Calculated properties

Calculations on AgAlO2 in Pna2_1, No. 33 with HISS+SOC yield a computed bandgap energy of 3.2 eV. In the lab, AgAlO2 (Pna21) shows a band gap of 2.95 eV (powder). Calculations on the (110) Ti3Cu2Ga surface in P4/mmm, No. 123 (7.9 Å thin film) with DFT (PBEsol) yield a N(E) within ~0.2 eV of E_F of 1.288 states/eV per atom. Calculations on lanthanum incorporated on the scandium sublattice (La_Sc) in a sheet of ScInS3 (1/4 substitution) with HSE12s yield a computed largest gap near E_F of 3.154 eV and a computed energy of the lowest unoccupied state relative to the highest occupied state of 3.154 eV. Calculations on ordered Ta0.5Nb2.5In in I4/mmm, No. 139 with DFT (r2SCAN) yield an incompressibility of 153 GPa. Calculations on the (10-11) surface of MnSn in P6/mmm (7.4 Å film) with optB86b-vdW yield a N(E) within ~0.2 eV of E_F of 0.893 states/eV per atom, a spin polarization P close to the Fermi level of -40.81 % and a largest on-site spin moment of 3.532 μB. With hybrid DFT (HSE06), we obtain for the (010) Co2Pd6Ni surface in Fmmm, No. 69 (11.1 Å thin film) (remark: doubtful: it includes the strain energy of another functional's geometry) a surface energy σ of 1.1 J/m2. Calculations on the (110) Ti3Ru surface in Fm-3m, No. 225 (4.4 Å thin film) with hybrid DFT (HSE06) (remark: doubtful) yield a work function of 4.2 eV. Calculations on Na substituting for Hf in HfZrSn in P31m (1 in 9) with DFT (PBEsol) yield a N(E) within ~0.4 eV of E_F of 0.689 states/eV per atom. Calculations on MoPt2 in Immm with hybrid DFT (HSE06) (remark: doubtful: it includes the strain energy of another functional's geometry) yield a formation energy per atom of -0.4 eV per atom. With LAK, we obtain for Fe substituting for Si in Ta2Si in I4/mcm (1 in 8) a N(E) within ~0.4 eV of E_F of 0.509 states/eV per atom. Calculations on silicon incorporated on the aluminum sublattice (Si_Al) in Mo5RuAgAl in Pmm2, No. 25 (1/4 substitution) with PET-MAD-S 1.6 (machine-learned potential) yield a substitution energy of -0.1 eV. With PBEsol+D3, we obtain for chalcopyrite-type CuPN2 a computed largest gap near E_F of 1.964 eV and a computed energy of the lowest unoccupied state relative to the highest occupied state of 1.964 eV. Calculations on the (001) ZnSb2 surface in P2_1/c, No. 14 (8.6 Å thin film) with HSEsol+SOC yield a computed bandgap energy of 1.1 eV. Calculations on NbSn in Cmcm, No. 63 with DFT (PBEsol) yield a volume of 20 Å^3/atom. Calculations on Ba4AgZn in P4/mmm, No. 123 with DFT (PBEsol) yield a formation energy per atom of -0.1 eV per atom. With DFT (LDA), we obtain for a neutral native selenium interstitial (Se_i) in ordered WSe1.5Te0.5 in Pmm2, No. 25 (24-atom host supercell) a computed largest gap near E_F of 0.630 eV and a computed energy of the lowest unoccupied state relative to the highest occupied state of 0.630 eV. Calculations on a neutral Rh vacancy (next to 10 Rh and 2 Ru) in Ru5Rh7 in P2/m (24-atom cell) with HISS yield a N(E) within ~0.4 eV of E_F of 0.774 states/eV per atom. Calculations on BaMgZn2Ga2 in P-3m1, No. 164 with hybrid DFT (HSE06) yield a computed bandgap energy of 0.0 eV. Calculations on Cd substituting for Al (site 1 of 3) in PtCuAl6 in Pmmm (1 in 24) with TM (remark: doubtful: the cell isn't fully relaxed) yield a substitution energy of 0.8 eV. With hybrid DFT (HSE06), we obtain for the (11-20) YGaN2 surface in P3m1, No. 156 (7.0 Å thin film) an ionization potential of 4.2 eV. With DFT (LDA), we obtain for a neutral phosphorus-site vacancy (V_P) in UPTe in I4/mmm, No. 139 (30-atom supercell, elemental reference states) (remark: doubtful: it includes the strain energy of another functional's geometry) an E_form of 2.2 eV. Calculations on PbBrI in P-62m with r²SCAN-L yield a volume of 33 Å^3/atom. Calculations on Ba4Cd4P4BrCl3 in R3m with r²SCAN+D3(BJ) yield an electron effective mass m* of 0.20 m₀. With AM05, we obtain for Cu3VSe4 in P-43m a volume of 21 Å^3/atom. With PET-MAD-S 1.6 (machine-learned potential), we obtain for La6Te3SeS2 in C2/m, No. 12 an incompressibility of 66 GPa. Calculations on Ba2AlBiO6 in Fm-3m, No. 225 with BLYP+D3(BJ) yield a volume of 14 Å^3/atom. Calculations on ordered PdIn0.75Al0.25 in P4/mmm, No. 123 with SOGGA (remark: doubtful: it includes the strain energy of another functional's geometry) yield a formation energy per atom of -0.6 eV per atom. With PBEsol+DMFT, we obtain for VSbRh6 in P4/mmm a largest long-lived d-shell local moment in the paramagnetic state of 0.153 μB, a maximum instantaneous local moment of a d shell of 1.843 μB and a QP mass enhancement of 1.177. Calculations on Nb4W3 in Fmmm with DFT (PBEsol) (remark: doubtful: it relaxed to a cell whose proportions differ from the given one's by over 8%) yield a volume of 17 Å^3/atom. Calculations on niobium incorporated on the germanium sublattice (Nb_Ge) in Mn2CoGe in F-43m, No. 216 (1/8 substitution) with PET-OMat-S (machine-learned potential) yield a substitution energy of 0.9 eV. With DFT (PBEsol), we obtain for the (11-20) Sc2BiS surface in R-3m, No. 166 (5.7 Å thin film) a work function of 3.9 eV. Calculations on ordered PdSe0.25S1.75 in P3m1, No. 156 with r²SCAN+D3(BJ) yield a N(E) within ~0.4 eV of E_F of 0.306 states/eV per atom and an energy of mixing ΔE_mix (reference states: PdSe2 and PdS2, both in space group P-3m1) of 2.187 meV/atom.